{"formula": "FeGaO4", "sg": "P21/c", "xc": "DFT-r2SCAN", "largest atomic magnetic moment [μ_B]": 2.26, "volume magnetization μ0M [T]": 0.00, "magnetic energy difference ΔE = E_other − EFM (lowest-energy other order) [meV per magnetic atom]": -18}
{"formula": "Zn2ZrMg", "sg": "No. 123", "xc": "r2SCAN+rVV10", "atomic volume [Å^3/atom]": 17.6}
{"formula": "ordered SnSe0.75S0.25", "sg": "No. 160", "xc": "DFT-HSE06", "calculated bandgap [eV]": 0.60, "lab value": "SnSe0.75S0.25 (alloy, Pnma): band gap 0.99 eV (77 K)"}
{"formula": "ZnCuAgGeTe4", "sg": "No. 82", "xc": "r2SCAN+rVV10", "theoretical density [g cm⁻³]": 6.01, "energy relative to the most stable decomposition products [meV/atom]": 3, "cohesive energy [eV atom⁻¹]": 3.08}
{"formula": "BeCd3Te4", "sg": "No. 215", "xc": "evGW0", "calculated bandgap [eV]": 2.40}
{"formula": "Nb2Mn2Mg2O9(10-10) surface", "sg": "No. 165", "xc": "DFT-r2SCAN", "surface energy per unit area [J/m^2]": 1.12}
{"formula": "OsK4O4", "sg": "No. 12", "xc": "DFT-r2SCAN", "shear modulus [GPa]": 17, "Young's modulus E [GPa]": 43}
{"formula": "PbCs2Br6", "sg": "No. 225", "xc": "a search for hops corrected in HSE06 (with a learned potential, which alone relaxed some or all structures)", "Em(V_Br) along the lowest-barrier path (HSE06) [eV]": 0.924}
{"formula": "Zr3P", "sg": "P42/n", "case": "(310) surface", "xc": "DFT-PBEsol", "E_vac − EF [eV]": 3.34}
{"formula": "Sc2Ta3Ge4", "sg": "P21/c", "case": "(100) surface", "xc": "DFT-r2SCAN", "remark": "on (100), O next to Sc, H to Ge and Sc", "H2O dissociation barrier relative to the adsorbed molecule at the r2SCAN level [eV]": 0.16, "ETS(H2O dissociation, r²SCAN) [eV]": -1.106, "dissociative chemisorption energy of H2O with fragments on neighbouring sites at the r²SCAN level [eV]": -2.35}
{"formula": "Ga3SiCN3", "sg": "Pm", "xc": "r2SCAN+rVV10", "shear modulus [GPa]": 132, "Young's modulus E [GPa]": 328}
{"formula": "InY3N2(10-10) surface", "sg": "No. 194", "xc": "DFT-r2SCAN", "adsorption energy of the undissociated H2 molecule with the r²SCAN meta-GGA [eV]": -0.10}